First-principles data

With DFT (r2SCAN), we obtain for Cs3Ag3As2 [#166] a harmonic average of the effective mass of holes over crystal directions of 1.023 mₑ.
Calculations on TlInCuCl2Br2 [#107] with DFT (r2SCAN) yield a DOS near EF (about ±0.4 eV) of 0.412 states/eV per atom.
Calculations on L12 Pd3Sn ((111) in-plane biaxial strain of +1.5%) with DFT (PBEsol) yield an atomic volume of 16 Å^3/atom. As measured, unstrained Pd3Sn (Pm-3m) has a volume of 15.61 Å³/atom (diffraction).
Calculations on delafossite AgInO2 [R-3m] (-2% biaxial strain in the (11-20) plane) with GAM yield an elastic strain energy of 9.190 meV per atom and an average of the two in-plane principal stresses (tension taken as positive) of -4.535 GPa.
Calculations on TlVF8 [#38] with DFT (r2SCAN) yield a lowest photon energy hν with α ≥ 10 μm⁻¹ of 3.452 eV, a reflectivity at 589 nm of 10.43 %, a 589 nm refractive index of 1.954, a k at 589 nm of 0.000, a 193 nm refractive index of 1.467 and a k at 193 nm of 0.794.
With AM05, we obtain for TiTa4Mo [#216] a DOS near EF (about ±0.2 eV) of 1.271 states/eV per atom.
With TM, we obtain for tetragonal MgF2 ((110) in-plane biaxial strain of +3%) an elastic strain energy of 13.17 meV per atom and an average of the two in-plane principal stresses (tension taken as positive) of 7.021 GPa.
With r2SCAN+rVV10, we obtain for a two-dimensional structure of NbMoS4 an E_vac − EF of 6.2 eV.
With B3PW91, we obtain for Al3Si5N9O [Pbcm] a theoretical energy gap of 3.0 eV.
Calculations on BaSrHf2O6 [#160] with BEEF-vdW (remark: doubtful) yield an atomic volume of 15 Å^3/atom.
With DFT (r2SCAN), we obtain for TiW3S7Te [#156] (remark: doubtful: it includes the strain energy of another functional's geometry) a ΔHf of -0.9 eV/atom.
Calculations on Pt2Ni3TiAl6 [Amm2] (+2.25% uniaxial strain along [100]) with DFT (PBEsol) yield an elastic strain energy of 2.635 meV per atom and a uniaxial tensile stress (negative in compression) of 2.368 GPa.
Calculations on TaOsAgO6 [#149] with DFT (PBEsol) yield a net magnetization of 0.2 Bohr magnetons per atom.
With MACE-MPA-0 (machine-learned potential), we obtain for Cu2CdSiO4 [Ama2] an atomic volume of 13 Å^3/atom.
Calculations on In5AlN3As3 [#156] with SevenNet-0 (machine-learned potential) yield a C11 of -25.13 GPa, a C12 of 159.5 GPa, a C13 of 55.56 GPa, a C33 of 117.5 GPa and a C44 of 7.96 GPa.
With hybrid DFT (HSE06), we obtain for InAl6P7 [#160] (+2% strain applied along the [11-20] axis) a theoretical direct band gap of 2.704 eV, an elastic strain energy of 3.284 meV per atom and a uniaxial tensile stress (negative in compression) of 2.487 GPa.
Calculations on RbCdBiBr6 [#149] (in the CsCdBiBr6 lattice) with PET-OMAD-S (machine-learned potential) yield a modulus of rigidity (Hill average) of 3.83 GPa, a Young's modulus E in the Hill approximation of 10.07 GPa, a C11 of 18.64 GPa, a C12 of 9.12 GPa, a C13 of 4.61 GPa and a C33 of 11.42 GPa.
Calculations on Hf6PtAl2 [#189] with rev-vdW-DF2 yield a DOS near EF (about ±0.2 eV) of 0.885 states/eV per atom.
With r2SCAN+D3(BJ), we obtain for ZrPt2Se3Te3 [#156] an atomic volume of 24 Å^3/atom.
With MACE-MPA-0 (machine-learned potential), we obtain for Na2LiSbS4 [#5] an atomic volume of 25 Å^3/atom.
With DFT (r2SCAN), we obtain for BaHf4O9 [#59] (remark: doubtful) an electron band mass of 0.68 mₑ.
With rev-vdW-DF2, we obtain for FePTe4 [#12] a ΔHf of 0.0 eV/atom.
With revM11, we obtain for C7BrF4N [#33] (under an applied pressure of 3 GPa) a theoretical energy gap of 9.1 eV.
Calculations on C6H6Se6 [#14] with r2SCAN+D3(BJ) yield a calculated density of 3.350 g/cm^3, an average distance from each atom to its closest neighbor of 1.363 Å, a cell length a of 8.594 Å, a lattice constant b of 6.275 Å, a lattice parameter c of 10.50 Å and an interaxial angle β in the conventional cell of 104.9 deg.
Calculations on LaYCu4Si4 [#65] with PET-OMat-S (machine-learned potential) yield an atomic volume of 16 Å^3/atom.
With DFT (PBEsol), we obtain for MgVO3 [#63] ((010) in-plane biaxial strain of -3%) a reflectivity at 589 nm of 8.297 %, a 589 nm refractive index of 1.743, a k at 589 nm of 0.281 and a 193 nm refractive index of 2.030.
With WC, we obtain for BaPdZn3 [#221] (under an applied pressure of 6 GPa) a DOS near EF (about ±0.2 eV) of 0.524 states/eV per atom.
Calculations on Ca3NiMnO6 [#167] with hybrid DFT (HSE06) (remark: not the ground state) yield a maximum local spin moment of 2.902 μB and a 50th-percentile optical transition energy of 9.463 eV. In experiments on Ca3NiMnO6 (R-3c), the ordered moment is 2.2 μB (for Mn, neutron powder diffraction).
Calculations on Cd5SeTe4 [I-4] with PET-MAD-S 1.6 (machine-learned potential) yield an atomic volume of 34 Å^3/atom.
Calculations on MgCu4P2 [R-3m] (-1% uniaxial strain along [11-20]) with DFT (r2SCAN) yield an atomic volume of 14 Å^3/atom.
Calculations on La2NiAgGe4 [#38] with DFT (r2SCAN) yield a DOS near EF (about ±0.2 eV) of 0.320 states/eV per atom.
Calculations on MgBe3SeTe3 [#38] with DFT (PBEsol) yield a ΔHf of -0.4 eV/atom.